First-principles data

DFT (PBEsol) run on ZrSeTe, 2D sheet finished: work function Φ = 4.97 eV
vdW-DF run on ZnAl₄ in Ccce finished: atomic volume = 19.1 Å³/atom
DFT (LDA) run on MoP in P-6m2, -2.4% uniaxial strain along [0001] finished: average lateral strain = 0.830 %
DFT (PBE) run on TlSe-type InTe finished: atomic volume = 33.4 Å³/atom [experimental value: InTe (Fm-3m): volume 29.22 Å³/atom (diffraction)]